Calculated properties

scandium aluminum carbide ScAl3C3 (space group P63/mmc, #194) by HSE03 (remark: doubtful: the step to a band edge, which was taken from another method's bands, may not hold here) -> calculated electronic band gap 0.56 eV
cadmium tin mercury selenide CdSnHg2Se4 (space group Pmmm, #47) by vdW-DF-cx (remark: doubtful: the k-mesh, or the interpolation on it, may be too coarse) -> mean density of states in a window of roughly ±0.2 eV centred on EF 0.190 states/eV per atom
Pb2HfSnO6 (space group P4mm), P4mm order with 33% unlike pairs by rev-vdW-DF2 -> calculated electronic band gap 2.15 eV
Mo3SnS4Se4 (space group Pmm2, #25) by LDA (remark: doubtful: it includes the strain energy of another functional's geometry) -> enthalpy of formation -0.59 eV atom⁻¹
Cd3GeS4 (space group R3m, #160) by PBEsol -> cell volume per atom 19.6 Å³/atom
Cd2PCl (space group R3m), +2.4% biaxial strain in the (0001) plane by vdW-DF-cx -> strain energy 9.423 meV per atom, average in-plane stress (tensile positive) 2.182 GPa
sodium titanium manganese oxide NaTi2Mn6O13 (space group R-3, #148) by PBE+U -> a-axis lattice constant 7.860 angstrom, lattice constant c 14.43 angstrom
manganese zirconium titanium oxide Mn2ZrTiO6 (space group R3, #146) by revPBE -> highest spin moment of any atom 4.209 μ_B
Pt-Ag-Au compound PtAgAu2 (space group P2/m, #10) by PBEsol -> cell volume per atom 16.3 Å³/atom
tungsten molybdenum selenide WMoSe4, 2D slab by LDA (remark: doubtful: it includes the strain energy of another functional's geometry) -> enthalpy of formation -0.63 eV atom⁻¹
lanthanum lutetium oxide LaLu3O6 (space group P3m1, #156) by r²SCAN (remark: doubtful: it includes the strain energy of another functional's geometry) -> enthalpy of formation -3.76 eV atom⁻¹
InGaNAs (space group R3m) by LDA -> elastic modulus C33 188.6 GPa, elastic modulus C44 33.44 GPa, Poisson's ratio (Hill) 0.317, Vickers hardness HV from an empirical formula 6.093 GPa, aggregate compressional wave velocity VP 4.957 km/s, polycrystalline shear wave velocity 2.564 km/s
Ni-Ga-Al compound Ni2GaAl2 (space group P3m1, #156) by MACE-MPA-0 (machine-learned potential) -> enthalpy of formation -0.54 eV atom⁻¹
FeSi-type RuSi (space group P213, #198) by PBEsol -> cell volume per atom 12.9 Å³/atom
GaAlP2 (space group P-4m2), -0.8% biaxial strain in the (100) plane by PBEsol (remark: doubtful) -> electron band mass 0.29 m₀
Fe-Ni compound FeNi (space group R-3m, #166) by PBEsol -> cell volume per atom 10.8 Å³/atom; vs lab value: FeNi (P4/mmm): volume = 11.49 Å³/atom (diffraction)
LiSrVO4 (space group Cmcm) by PBE+U -> highest spin moment of any atom 0.000 μ_B
Cs2Zn3N2S (space group P6/mmm, #191) by SevenNet-l3i5 (machine-learned potential) (remark: without LO-TO splitting) -> highest-frequency Γ mode without LO–TO splitting 780 cm⁻¹
Zn5Se4Te (space group I-4m2), -2% biaxial strain in the (100) plane by PBE -> cell volume per atom 24.1 Å³/atom
TaMnCoAl (space group F-43m), -0.75% uniaxial strain along [110] by PBE -> cell volume per atom 13.1 Å³/atom
hafnium titanium oxide Hf3TiO8 (space group Cmmm, #65), at the lattice parameters of Hf3ZrO8 by HSE06 -> calculated electronic band gap 3.08 eV
vanadium tantalum titanium carbide V2TaTiC4 (space group P2/c, #13), -0.75% biaxial strain parallel to (100) by PET-OMAD-S (machine-learned potential) -> strain energy 1.829 meV per atom, average in-plane stress (tensile positive) -3.992 GPa
K5Cl4Br (space group R-3m, #166) by PBEsol -> mass density 2.214 g/cm3, average distance from each atom to its closest neighbor 3.141 angstrom, a-axis lattice constant 4.455 angstrom, lattice constant c 54.63 angstrom, average of the 6 shortest interatomic distances from the K site 3.152 angstrom
CoPt4Pd3Si8 (space group Pm) by r²SCAN -> a-axis lattice constant 5.518 angstrom, unit-cell edge length b 3.514 angstrom, lattice constant c 11.97 angstrom, mass density 9.893 g/cm3, average distance from each atom to its closest neighbor 2.382 angstrom, lattice angle β of the conventional cell 90.25 °
vanadium hafnium niobium oxide VHf2NbO8 (space group Cmm2, #35) by TPSS -> highest spin moment of any atom 1.736 μ_B
ZrNb7N8 (space group Cmmm) by r²SCAN -> mass density 8.125 g/cm3, average distance from each atom to its closest neighbor 2.185 angstrom, a-axis lattice constant 6.259 angstrom, unit-cell edge length b 17.82 angstrom, lattice constant c 3.128 angstrom, average of the 6 shortest interatomic distances from the Zr site 2.211 angstrom
sarcopside-type Ni3P2O8 (space group P21/c, #14), pressure: 9 GPa by PBEsol (remark: doubtful) -> electron band mass 2.70 m₀
In4PAsSb2 (space group P3m1, #156) by r²SCAN (remark: without LO-TO splitting) -> highest-frequency Γ mode without LO–TO splitting 301 cm⁻¹
BaSrSnTiO6 (space group Pmmm), +0.5% uniaxial strain along [001] by SevenNet-0 (machine-learned potential) -> cell volume per atom 13.5 Å³/atom
chromium molybdenum carbide CrMoC (space group P3m1, #156) by MS2 (remark: doubtful: it includes the strain energy of another functional's geometry) -> enthalpy of formation 0.12 eV atom⁻¹
hafnium zirconium nitride HfZr5N6 (space group Cm, #8) by PBEsol -> cell volume per atom 11.7 Å³/atom
In2GaAlSbAs3 (space group Cm), -4.5% uniaxial strain along [100] by PET-OMat-S (machine-learned potential) -> strain energy 15.93 meV per atom, axial stress under uniaxial loading (tensile positive) -3.982 GPa